At the r2SCAN level, VGe in Pnma shows a volume of 15 Å³ per atom.
At the r2SCAN+U level, orthorhombic LiSr2UO4N in Cmme shows a volume of 15 Å³ per atom.
According to r2SCAN, tetragonal Ti2NbGaH in P4/mmm has a volume of 13 Å³ per atom.
According to r2SCAN, trigonal Y2ScN3 in P-3m1 has a volume of 14 Å³ per atom.
At the r2SCAN level, rhombohedral CaInF3 in R3m shows a volume of 18 Å³ per atom.
According to r2SCAN, BSO4F in R3 has a volume of 12 Å³ per atom.
At the PBEsol level, trigonal La6Al14Sn18Ge2Sb19 in P-3m1 shows a volume of 31 Å³ per atom.
According to r2SCAN, rhombohedral SrTiO3 in R3m has a volume of 12 Å³ per atom. As measured, SrTiO3 (Pm-3m) has a volume of 11.85 Å³/atom (diffraction).